DFT results

DFT-HSE06 predicts that LaNbO4 in C2/c has a calculated band gap of 5.27 eV. In the lab, LaNbO4 (monoclinic fergusonite, C2/c) shows a band gap of 4.35 eV (powder, UV-vis diffuse reflectance).
G0W0 with spin-orbit coupling predicts that Ga2Al4O9 in P-3c1 has a calculated band gap of 7.83 eV.
DFT-HSE06 predicts that GaAl3O6 in R3 has a calculated band gap of 6.82 eV. In the lab, GaAl3O6 (alloy, R-3c) shows a band gap of 7.88 eV (film, XPS energy-loss onset).
DFT-r2SCAN predicts that orthorhombic Y2W3O12 in Pbcn has a calculated band gap of 5.09 eV.
DFT-HSE06 predicts that SrO2 in I4/mmm has a calculated band gap of 4.68 eV.
DFT-HSE06 predicts that Al2O3 in C2/m has a calculated band gap of 6.47 eV. Experiment gives Al2O3 (C2/m) a band gap of 7.4 eV (θ).
HSE06+D3 predicts that BiGeSe3 in R-3 has a calculated band gap of 0.71 eV.
DFT-r2SCAN gives TaSi2N4 in R3m a calculated band gap of 0.42 eV.
HSE06+D3 predicts that Ta2CS2 in P3m1 has a calculated band gap of 0.00 eV.
r²SCAN+rVV10 predicts that CsRbInSb2 in Cmcm has a calculated band gap of 0.75 eV.
DFT-HSE06 predicts that SrGa2O4 in P21 has a calculated band gap of 4.81 eV. In experiments on SrGa2O4 (phase not stated), the optical gap is 4.7 eV (optical absorption).
DFT-r2SCAN predicts that V2Mo2Fe2Si5 in Ibam has a calculated band gap of 0.00 eV.
DFT-r2SCAN predicts that CsBa2Pd2Si15 in Imma (no spin) has a calculated band gap of 0.00 eV.
DFT-r2SCAN gives Mn2AsTe in P-6m2 a calculated band gap of 0.00 eV.
DFT-HSE06 predicts that Cs2MgSnTe4 in I-42m has a calculated band gap of 1.84 eV.
DFT-HSE06 predicts that CdGaAsS in R3m has a calculated band gap of 1.35 eV.
DFT (LDA) gives NiIr2O6 in P42/mnm a calculated band gap of 0.00 eV.
DFT-r2SCAN gives Cu5Zn4Al in P4/m a calculated band gap of 0.00 eV.
DFT-HSE06 gives Ge7P16Se7 in Pm a calculated band gap of 0.51 eV.
DFT-HSE06 gives Sr3Hg3Sb4 in I-43d a calculated band gap of 0.53 eV.
r²SCAN+D4 gives BiScAlTe3 in R-3m a calculated band gap of 0.57 eV.
DFT-HSE06 predicts that LuCu2ScS4 in P3m1 has a calculated band gap of 2.06 eV.
DFT-HSE06 predicts that spinel Zr3N4 has a calculated band gap of 1.57 eV. Experimentally, Zr3N4 (cubic (c-Zr3N4), I-43d) has a band gap of 1.6 eV.
DFT-r2SCAN predicts that ScIn2Ga3O9 in P6_3cm has a calculated band gap of 2.92 eV.